First-principles data

- Fe$_3$Ga (space group Immm, No. 71), +1% [010] uniaxial strain: GGA-PBEsol average volume per atom 11.6 Å3/atom [observed: unstrained Fe3Ga (Pm-3m): volume = 12.45 Å³/atom (diffraction)]
- HfGa$_5$ (space group Cmmm, No. 65): r²SCAN density of states within about 0.2 eV of the Fermi energy 0.386 states/eV per atom
- SrCa2SSe2 (space group Immm), -3.6% biaxial strain in the (001) plane: HSE (remark: without LO-TO splitting) highest-frequency Γ mode without LO–TO splitting 268 1/cm
- ScInCaSe3 (space group Cmcm): HSE (remark: without LO-TO splitting) highest-frequency Γ mode without LO–TO splitting 290 1/cm
- ScVB4 (space group P6/mmm): PET-OMAD-S (machine-learned potential) (remark: without LO-TO splitting) highest-frequency Γ mode without LO–TO splitting 852 1/cm
- orthorhombic mercuric oxide, ε$_{biax}$ = +1% in the (001) plane: rVV10 calculated minimum direct band gap 1.393 eV
- ordered GaP$_{0.8}$Sb$_{0.2}$ (space group Imm2, No. 44): r²SCAN+D3(BJ) (remark: doubtful: it includes the strain energy of another functional's geometry) formation energy per atom -0.41 eV per atom
- Cd3ZnTe4 (space group Cm): PBEsol+D3 average volume per atom 31.3 Å3/atom
- TaWS$_2$Se$_2$ (space group P3m1, No. 156): LAK density of states within about 0.2 eV of the Fermi energy 0.404 states/eV per atom
- Hf$_5$TiMo$_2$Ga$_4$ (space group Cm, No. 8): optB88-vdW (remark: doubtful: it includes the strain energy of another functional's geometry) formation energy per atom -0.38 eV per atom
- TiRh2Al3 (space group P4/mmm): GGA-PBEsol density of states within about 0.4 eV of the Fermi energy 0.470 states/eV per atom
- Sc$_3$GeTe$_2$ (space group Immm, No. 71): PET-OMAD-S (machine-learned potential) frequency of the lowest Γ-point optical mode (negative values denote imaginary frequencies) 68.52 1/cm
- YNi$_3$Au$_2$ (space group P6/mmm, No. 191): GGA-PBEsol average volume per atom 15.7 Å3/atom
- Cd$_3$Zn$_3$S$_4$Se$_2$ (space group P3m1, No. 156): GGA-PBEsol (remark: doubtful) relative permittivity ε$_r$ (electronic contribution, averaged over directions) 6.594, average κ$_L$ at room temperature 7.857 W m⁻¹ K⁻¹, in-plane (⊥ c) lattice thermal conductivity at room temperature 8.690 W m⁻¹ K⁻¹, c-axis κ$_{lat}$ at room temperature 6.192 W m⁻¹ K⁻¹, isotopically pure lattice thermal conductivity κ$_{pure}$ at room temperature, averaged over x, y and z 8.128 W m⁻¹ K⁻¹, static refractive index n(0) averaged over directions 2.568
- ScTlGeF$_6$ (space group P312, No. 149): GGA-PBEsol hole effective mass (harmonic mean over directions) 2.705 m_0
- TiAlSi (space group P$\bar{6}$2m, No. 189), in the unit cell of ScAlSi: HSE calculated band gap 0.00 eV